Computed values

r²SCAN run on Ti2ZnBi in P4/mmm finished: V/N = 18.8 Å³/atom
r²SCAN run on RbKHfO2(O2) in P21/c finished: V/N = 17.1 Å³/atom
r²SCAN run on tetragonal Rb2MgBr2Cl2 in #139 finished: V/N = 32.6 Å³/atom
r2SCAN+rVV10 run on BiB3S6 in Pa-3 finished: V/N = 17.4 Å³/atom
r²SCAN run on rhombohedral Ag3BS3 in #161 finished: V/N = 19.8 Å³/atom
r2SCANh run on triclinic CuCd16Ge8Si8P31 in #1 finished: V/N = 21.8 Å³/atom
r2SCAN+rVV10 run on monoclinic MoO2(TeO3) in #11 finished: V/N = 14.4 Å³/atom
r²SCAN run on monoclinic Hf7TeO16 in #5 finished: V/N = 12.3 Å³/atom
r2SCAN+rVV10 run on CsCuHg2Si2Te6 in P-1 finished: V/N = 34.2 Å³/atom
GGA-PBEsol run on trigonal Ti4Pt2B9 in #156 finished: V/N = 9.3 Å³/atom
r²SCAN run on La5Se7 in C2/m finished: V/N = 30.4 Å³/atom
r2SCAN+U run on triclinic Cs9K3Mn2W4O24 in #1 finished: V/N = 21.4 Å³/atom
r2SCAN+rVV10 run on rhombohedral InGa2O4F in #166 finished: V/N = 11.5 Å³/atom
r²SCAN run on orthorhombic TlZnO(AsO4) in #58 finished: V/N = 15.0 Å³/atom
r²SCAN run on Na5Ta12N20 in C2/m finished: V/N = 11.8 Å³/atom
r²SCAN run on tetragonal RhPt4 in #87 finished: V/N = 15.1 Å³/atom
r²SCAN run on monoclinic CeZr6Sn16TcO48 in #12 finished: V/N = 12.3 Å³/atom
GGA-PBEsol run on rhombohedral Pd4In3Sn in #146 finished: V/N = 17.6 Å³/atom
r²SCAN run on Ti2TaO2N in Pmm2 finished: V/N = 10.6 Å³/atom
r²SCAN run on monoclinic Hf6NTe2 in #4 finished: V/N = 23.0 Å³/atom
r²SCAN run on cubic LiBeSb in #216 finished: V/N = 17.0 Å³/atom [measured: LiBeSb (P63mc): volume = 16.78 Å³/atom (diffraction)]
r2SCAN+rVV10 run on Sc4C3 in I-43d finished: V/N = 13.2 Å³/atom
r²SCAN run on hexagonal BaBe3O4 in #182 finished: V/N = 10.8 Å³/atom
r²SCAN run on monoclinic Ba2Ge4MoSi3O18 in #6 finished: V/N = 13.8 Å³/atom
r²SCAN run on rhombohedral BaHfP2 in #166 finished: V/N = 24.5 Å³/atom
r²SCAN run on orthorhombic LiCu2PS4 in #31 finished: V/N = 19.0 Å³/atom
r2SCAN+rVV10 run on rhombohedral AgSbTe2 in #160 finished: V/N = 31.4 Å³/atom [measured: AgSbTe2 (P4/mmm): volume = 27.91 Å³/atom (293 K, diffraction)]
r2SCAN+rVV10 run on YCdAsSe in P-3 finished: V/N = 26.1 Å³/atom
r²SCAN run on triclinic Sr16CuHf15O45F3 in #1 finished: V/N = 13.7 Å³/atom
r2SCAN+rVV10 run on orthorhombic Li2Hg3Cd6GeTe4Se8 in #16 finished: V/N = 29.1 Å³/atom
r2SCAN+D4 run on orthorhombic Bi2PtO4 in #64 finished: V/N = 16.6 Å³/atom
HSE run on Al2GeTe in I-42d finished: V/N = 26.8 Å³/atom